DFT results

| Crystal | Symmetry | System | Method | Remark | Result | measured |
|---|---|---|---|---|---|---|
| Mo2SSe2Te | P3m1 | -0.75% biaxial strain in the (0001) plane | DFT-PBEsol | - | hole conductivity effective mass (directional harmonic mean) 1.112 m₀ | - |
| Hg6SeS2Te3 | P31m, trigonal | - | PBE+D3(BJ) | - | E_f -0.2 eV per atom | - |
| Zn2MgO3 | Cm, monoclinic | (100) biaxial strain, ε = +2.4% | DFT (LDA) | - | calculated direct band gap 1.416 eV | Zn2MgO3 (alloy, P63mc): band gap 3.99 eV (film, optical transmission) |
| Ga3ScO6 | Cm, monoclinic | - | DFT-PBE | - | mass density 5.249 g/cm³; nearest-neighbor distance averaged over all atoms 1.935 Å; unit-cell parameter a 11.35 Å; b-axis lattice constant 3.107 Å; unit-cell parameter c 6.541 Å; lattice parameter β (conventional cell) 106.1 ° | - |
| GeGaSbS4 | I-4m2 | - | DFT-PBE | - | E_f -0.2 eV per atom | - |
| PbCd5S2Se4 | Cm | -1.5% uniaxial strain along [010] | DFT-r2SCAN | doubtful | hole conductivity effective mass (directional harmonic mean) 1.108 m₀ | - |
| PbSiGe2 | P3m1, trigonal | - | DFT-r2SCAN | - | unit-cell parameter a 4.180 Å; unit-cell parameter c 13.87 Å; mass density 6.024 g/cm³; nearest-neighbor distance averaged over all atoms 2.500 Å; shortest Si–neighbor distance in the first coordination shell 2.387 Å; largest Si–ligand distance in the first coordination shell 2.698 Å | - |
| ZrSiC2 | P63mc, hexagonal | (10-10) biaxial strain, ε = -3% | PET-OMat-S (machine-learned potential) | - | volume 13 Å³/atom | - |
| Ba3SrSi8 | R32 | -0.8% biaxial strain in the (11-20) plane | PW91 | - | calculated band gap 0.0 eV | - |
| HfZrO4 | P2/c, monoclinic | - | r²SCAN+D3(BJ)-ATM | - | volume 14 Å³/atom | - |
| Ru2GeSi | P21 | -1.5% uniaxial strain along [010] | optB86b-vdW | doubtful: the gap is so narrow that the bands may be crossed or inverted | calculated band gap 0.1 eV | unstrained RuSi0.5Ge0.5 (alloy, P213): band gap 0.2 eV (electrical transport) |
| Ti2HfPb3O9 | Cmmm, orthorhombic | - | DFT-PBEsol | - | calculated band gap 2.1 eV | - |
| VTi7 | P-6m2, hexagonal | - | GFN1-xTB (tight binding) | - | softest optical mode frequency at q = 0 (negative if unstable) 54.80 cm^-1 | - |
| InB2P3 | P3m1, trigonal | - | DFT-PBE | - | N(E) within ~0.2 eV of E_F 0.226 states/eV per atom | - |
| alpha-InCuSe2 | - | +4.5% uniaxial strain parallel to [110] | DFT-PBE | - | elastic strain energy 8.811 meV/atom; tension-positive uniaxial stress 2.538 GPa | - |
| VTiC2 | R-3m, rhombohedral | - | SevenNet-l3i5 (machine-learned potential) | - | volume 10 Å³/atom | - |
| Ta2LiAgS6 | Cmmm, orthorhombic | pressurized to 3 GPa | DFT-PBEsol | - | N(E) within ~0.2 eV of E_F 0.197 states/eV per atom | - |
| V4ZrN5 | I4/mmm, tetragonal | - | DFT (LDA) | - | E_f -1.5 eV per atom | - |
| Cd7HgSe6Te2 | Amm2 | - | DFT-PBEsol | - | unit-cell parameter a 4.384 Å; b-axis lattice constant 17.52 Å; unit-cell parameter c 12.34 Å; mass density 6.013 g/cm³; nearest-neighbor distance averaged over all atoms 2.656 Å | - |
| CaSrZr2O6 | Amm2 | - | revPBE | - | calculated band gap 3.7 eV | - |
| BiMgBaCl | P4/nmm, tetragonal | pressurized to 1.5 GPa | DFT-PBEsol | - | unit-cell parameter a 5.532 Å; unit-cell parameter c 8.784 Å; mass density 5.017 g/cm³; nearest-neighbor distance averaged over all atoms 2.694 Å; shortest Ba–neighbor distance in the first coordination shell 3.015 Å; largest Ba–ligand distance in the first coordination shell 3.597 Å | - |
| Sn2Ag3Ni3 | Amm2, orthorhombic | - | DFT-PBEsol | - | largest Ni–ligand distance in the first coordination shell 3.070 Å | - |
| BiSbSe3 | - | sheet | r²SCAN+D3(BJ) | - | conduction band minimum below the vacuum level 5.0 eV | - |
| Sb4Se5S | - | two-dimensional crystal, uniaxial strain of +0.8% in the sheet plane, transverse to the shortest primitive vector | DFT-PBEsol | - | in-plane strain perpendicular to the loading direction -0.104 % | - |
| Al3CuCo | P3m1, trigonal | - | PET-OMat-S (machine-learned potential) | - | elastic constant C44 76.76 GPa; Voigt-Reuss-Hill Poisson ratio ν_VRH 0.236; polycrystalline longitudinal elastic wave velocity v_l 6.828 km/s; transverse wave speed c_T in a polycrystalline solid 4.013 km/s; Debye temperature from elastic constants 546.7 K | - |
| KCaCO3F | P-6m2 | -1.2% biaxial strain in the (0001) plane | PET-OMat-S (machine-learned potential) | - | elastic strain energy 1.561 meV/atom; average in-plane stress (σ_xx + σ_yy)/2 (tensile > 0) -1.448 GPa | - |
| CuAuSb | P4/nmm | - | PET-OMat-S (machine-learned potential) | - | volume 21 Å³/atom | - |
| Ga3PAs2 | Imm2, orthorhombic | - | GFN1-xTB (tight binding) | - | softest optical mode frequency at q = 0 (negative if unstable) 64.54 cm^-1 | - |
| SnSiGe2 | Pmm2, orthorhombic | (010) biaxial strain, ε = -2% | PET-OMAD-S (machine-learned potential) | - | volume 24 Å³/atom | - |
| NbInO4 | C2/m, monoclinic | - | SCAN | doubtful | electron effective mass 2.93 m₀ | - |
| NiSi | P63/mmc, hexagonal | - | DFT-PBE | - | volume 13 Å³/atom | NiSi (Pnma): volume 12.10 Å³/atom (diffraction) |
| La2RuAlO6 | P4/mmm | - | DFT-PBEsol | - | E_f -2.7 eV per atom | - |